Crystal  Symmetry  System  experiment  Functional  Remark  Cell volume per atom [Å³/atom]
rhombohedral PtCoOSe  R3m  under uniaxial strain of +1.5% in the [112̄0] direction  -  CHGNet 0.3.0 (machine-learned potential)  -  15
orthorhombic FePt₃B₂  Fmm2  -  -  SevenNet-l3i5 (machine-learned potential)  doubtful: it relaxed to a cell whose proportions differ from the given one's by over 8%  12
hexagonal RbCdBr₃ (rubidium cadmium bromide)  P6₃mc  -  -  PET-OMAD-S+D3(BJ) (machine-learned potential)  -  30
monoclinic Ga₂Al₂N₃As  Pm  under uniaxial strain of +1% in the [100] direction  -  DFT-PBEsol  -  13
SnSi2  Fm-3m  -  -  DFT-PBEsol  -  23
hexagonal La₅Sn₃  P6₃/mcm  -  -  DFT-PBE  -  35
Sr4As2O  I4/mmm  +3% uniaxial strain along [110]  -  PET-OMAD-S (machine-learned potential)  -  27
tetragonal Tl₂SbBi  P4̄m2  -  -  rev-vdW-DF2  -  41
tetragonal SZO  -  -  SrZrO3 (Pnma): volume = 13.79 Å³/atom (diffraction)  PBEsol+U  -  14
willemite-II Si3N4  I-43d  -  Si3N4 (P63/m): volume = 10.39 Å³/atom (150 K, diffraction)  DFT-PBE  -  10
orthorhombic AlGaPAs  Pmc2₁  at p = 2 GPa  -  CHGNet 0.3.0 (machine-learned potential)  -  21
K2NiF4-type La₂CoO₄  -  antiferromagnetic order between adjacent (001) planes  La2CoO4 (Cmce): volume = 13.50 Å³/atom (diffraction)  DFT-PBE  -  13
orthorhombic Ti₂CoNi₃Si₆  Amm2  under uniaxial strain of +2% in the [001] direction  -  DFT-PBE  -  14
trigonal Al₄TeSe₂S  P3m1  -  -  PBE+D3(BJ)  -  25
tetragonal Ga₂S₂Te  I4₁md  -  -  TPSS  -  27
InGaSb2  P3m1  -  -  DFT-PBE  -  33
monoclinic As₂TaNbO₈  Pm  -  -  SevenNet-0 (machine-learned potential)  -  14
zinc-blende AlP  F-43m  -  -  DFT-PBE  -  21
orthorhombic Ba₃B₂As₄  P2₁2₁2₁  -  -  DFT-PBEsol  -  30
orthorhombic Cd₂ZnSeTe₂  Imm2  -  -  DFT-r2SCAN  -  31
rhombohedral ScSb₃Se₂Te₄  R3m  -  -  SevenNet-0+D3(BJ) (machine-learned potential)  -  29
monoclinic Ni₄In₃Al₃  P2/m  -  -  MACE-MPA-0 (machine-learned potential)  -  16
Mg4SSeTe2  Aem2  -  -  DFT (LDA)  -  28
monoclinic Cu₂GaAlO₄  C2/m  under biaxial strain of -1.5% in the (001) plane  -  DFT-PBE  -  11